Computed values

- In<sub>2</sub>MgS<sub>4</sub> (I422, no. 97), at 4 GPa: TM median optical transition energy E<sub>med</sub> 5.014 eV
- As<sub>2</sub>Ba<sub>5</sub>OSe (P4/mmm, no. 123): PBEsol atomic volume 33.9 Å³ per atom
- LiOTl (Pmmn, no. 59): r2SCAN+D3(BJ) formation energy from the elements -1.34 eV atom⁻¹
- Al<sub>5</sub>TaTi<sub>4</sub> (P4/mmm, no. 123), +0.8% biaxial strain in the (001) plane: MACE-MPA-0 (machine-learned potential) atomic volume 16.4 Å³ per atom
- Sb2SSe2 (R3m): GW (G0W0 from r2SCAN) calculated E<sub>gap</sub> 0.67 eV; vs measured: Sb2SSe2 (alloy, Pnma): band gap = 1.25 eV (nanostructure, optical absorption)
- InO<sub>6</sub>Sc<sub>3</sub> (R3, no. 146), on the lattice of Sc3VO6: r2SCAN mean NN distance 2.032 Å, average of the 6 shortest interatomic distances from the In site 2.159 Å
- CRuTi<sub>2</sub> (P6<sub>3</sub>/mmc, no. 194): PBEsol K<sub>0</sub> 221 GPa
- Br<sub>6</sub>CaLaNa (P3, no. 143), on the lattice of NaSrLaBr6: HSE06 calculated direct gap E<sub>g</sub>,dir 5.170 eV
- Mo<sub>5</sub>Ta<sub>3</sub> (Imm2, no. 44): OFR2 average DOS within approximately ±0.2 eV of the Fermi level 0.500 states/eV per atom
- AgGe (P6/mmm, no. 191): WC (remark: doubtful) average DOS within approximately ±0.2 eV of the Fermi level 0.470 states/eV per atom
- Mo4SnS6Se4 (P3m1), at 0.5 GPa: HSE06 calculated E<sub>gap</sub> 0.00 eV
- C<sub>4</sub>MoTa<sub>3</sub> (Pm-3m, no. 221): HSE06 formation energy from the elements -0.49 eV atom⁻¹